Compound & Space group & System & measured & Method & Remark & Result \\
\hline
K2CdZnSb2 & P-6m2 & - & - & DFT (PBEsol) & without LO-TO splitting & ω$_{max}$(Γ) 174 cm⁻¹ \\
MoTe$_4$V & - & two-dimensional crystal, lattice fixed to that of WMoTe$_4$ & - & DFT (PBEsol) & - & density of electronic states g(E) within roughly 0.2 eV on either side of the Fermi level 0.638 states/eV per atom \\
hexagonal O$_2$Si & P6$_3$22 & under biaxial strain of +1.2% in the (10$\bar{1}$0) plane & unstrained O2Si (hexagonal): density 2650 kg/m³ (298 K); unstrained O2Si (tridymite, hexagonal P6322): a = 5.05, c = 8.25 Å (high-temperature form, exists 350-465 C) & DFT (PBE) & - & unit-cell edge length c 8.732 Å; theoretical density 2.007 g/cm3; average nearest-neighbor distance ⟨d$_{NN}$⟩ 1.625 Å; minimum first-shell distance around Si 1.625 Å; largest Si–ligand distance in the first coordination shell 1.627 Å; out-of-plane strain normal to (10$\bar{1}$0) -0.166 % \\
Fe6GaSn & P-6m2 & - & - & DFT (PBEsol) & - & theoretical density 8.784 g/cm3; average nearest-neighbor distance ⟨d$_{NN}$⟩ 2.491 Å; length of lattice vector a 5.225 Å; unit-cell edge length c 4.186 Å; Fe-site bond length averaged over the 12 nearest neighbours 2.588 Å \\
GeC & I-4m2 & - & - & DFT (PBEsol) & - & formation energy per atom 0.9 eV per atom \\
rhombohedral AsCdPSn & R3m & - & - & PBE+D3(BJ) & - & V/N 27 Å3/atom \\
hexagonal AuRb$_5$Se$_3$ & P$\bar{6}$2m & - & - & PET-MAD-S 1.6 (machine-learned potential) & - & V/N 41 Å3/atom \\
trigonal Cd$_3$Hg$_3$SSe$_5$ & P3m1 & - & - & Stillinger-Weber (force field) & - & Voigt–Reuss–Hill shear modulus 25.62 GPa; E$_{VRH}$ 66.40 GPa; C11 90.24 GPa; C12 37.45 GPa; C13 34.29 GPa; C33 94.90 GPa \\
tetragonal AlCoPtTi & P4mm & - & - & MACE-MPA-0 (machine-learned potential) & - & formation energy per atom -0.7 eV per atom \\
tetragonal HfSe$_4$Ti & I4$_1$/amd & - & - & MACE-MPA-0+D3(BJ) (machine-learned potential) & - & V/N 26 Å3/atom \\
trigonal As$_3$B$_2$Ga & P3m1 & - & - & DFT (PBEsol) & - & bulk modulus B 104 GPa \\
alpha-Si$_2$W & - & under biaxial strain of +2% in the (001) plane & unstrained Si2W (I4/mmm): volume 13.48 Å³/atom (diffraction) & DFT (PBE) & - & V/N 14 Å3/atom \\
tetragonal C$_2$SiW & P$\bar{4}$m2 & - & - & SCAN & - & density of electronic states g(E) within roughly 0.2 eV on either side of the Fermi level 0.663 states/eV per atom; average Fermi velocity 4.080 10⁵ m/s \\
orthorhombic Ag$_3$Sn & - & under biaxial strain of +0.8% in the (010) plane & - & rSCAN & - & density of electronic states g(E) within roughly 0.2 eV on either side of the Fermi level 0.268 states/eV per atom \\
tetragonal Al$_8$Co$_2$FeIr & P4/mmm & at p = 4 GPa & - & DFT (PBE) & - & density of electronic states g(E) within roughly 0.4 eV on either side of the Fermi level 0.558 states/eV per atom \\
Ti2NbVO8 & Pmmm & -0.5% biaxial strain in the (001) plane & - & DFT (PBE) & - & V/N 11 Å3/atom \\
tetragonal LaNb$_2$O$_8$Y & I$\bar{4}$ & - & - & AM05 & doubtful & electron effective mass m* 3.25 m_0 \\
rhombohedral AlGaN$_2$ & R$\bar{3}$m & (0001)-plane biaxial strain: +2%, cell clamped out of plane & Al0.5Ga0.5N (alloy, P63mc): electronic permittivity 4.4 (film, in the basal plane, infrared ellipsometry) & DFT (PBEsol) & - & minimum optical phonon frequency ω$_{min}$ at the Γ point (imaginary modes negative) 174.6 cm⁻¹; orientationally averaged electronic relative permittivity ε$_r$,∞ 6.606; isotropically averaged refractive index n(λ → ∞) 2.570; optical anisotropy Δn (n$_e$ − n$_o$) -0.019 \\
wurtzite SiGe & P63mc & - & - & DFT (r2SCAN) & - & theoretical density 3.929 g/cm3; average nearest-neighbor distance ⟨d$_{NN}$⟩ 2.396 Å; length of lattice vector a 3.904 Å; unit-cell edge length c 6.451 Å; shortest interatomic distance involving Si 2.396 Å \\
BeSeO4 & I-4 & on the lattice of BeSO4 & - & DFT-LDA & - & calculated E$_g$ (direct) 4.569 eV \\
orthorhombic CNTaW & Pmn2$_1$ & - & - & revPBE & - & calculated E$_{gap}$ 0.0 eV \\
hexagonal KMo$_3$S$_3$ & P6$_3$/m & under biaxial strain of -1% in the (0001) plane & - & PET-OMAD-S+D3(BJ) (machine-learned potential) & - & strain energy 0.922 meV per atom; direction-averaged in-plane stress σ$_{ip}$ (positive for tension) -0.813 GPa \\
monoclinic O$_6$TiZn$_2$Zr & C2/m & - & - & DFT (PBE) & - & hole effective mass (harmonic mean over directions) 0.891 m_0 \\
rhombohedral CdMnO$_2$ & R$\bar{3}$m & at p = 15 GPa & - & DFT-LDA & doubtful & density of electronic states g(E) within roughly 0.2 eV on either side of the Fermi level 0.177 states/eV per atom; electron spin polarization in an energy window around E$_F$ 82.10 % \\
AsClTa & - & two-dimensional crystal & - & PET-MAD-S 1.6 (machine-learned potential) & - & minimum optical phonon frequency ω$_{min}$ at the Γ point (imaginary modes negative) 135.6 cm⁻¹ \\
tetragonal Ba$_3$Hf$_2$O$_9$Zr & P4/mmm & [001] axis strained uniaxially by +3% & - & HSE06@PBE & - & calculated E$_{gap}$ 5.2 eV \\
trigonal Ca$_2$F$_6$Pb & P$\bar{3}$m1 & under biaxial strain of +0.5% in the (11$\bar{2}$0) plane & - & DFT (PBE) & - & out-of-plane strain normal to (11$\bar{2}$0) -0.522 % \\
rhombohedral BaMnO$_2$ & R$\bar{3}$m & - & - & PET-OMat-S (machine-learned potential) & - & C11 115.8 GPa; C12 97.88 GPa; C13 58.48 GPa; C33 179.9 GPa; C44 37.66 GPa \\
orthorhombic O$_4$ScTa & Cmc2$_1$ & uniaxial strain ∥ [010]: +3%, transverse dimensions constant & - & SevenNet-0 (machine-learned potential) & - & strain energy 4.871 meV per atom; applied uniaxial stress (σ > 0 for tension) 3.981 GPa \\
tetragonal O$_8$Ti$_3$V & P$\bar{4}$m2 & - & - & DFT-LDA & - & largest local spin magnetic moment μ$_{spin}$ 1.015 μB \\
orthorhombic Cd$_2$MgS$_2$Se$_2$Zn & Fmm2 & [010] axis strained uniaxially by -0.8% & - & DFT (PBE) & - & length of lattice vector a 8.294 Å; lattice constant b 8.295 Å; unit-cell edge length c 11.84 Å; theoretical density 4.375 g/cm3; average nearest-neighbor distance ⟨d$_{NN}$⟩ 2.472 Å; minimum first-shell distance around Se 2.482 Å \\
orthorhombic CuLaO$_3$Rb & Imm2 & - & - & MACE-MPA-0 (machine-learned potential) & - & V/N 16 Å3/atom \\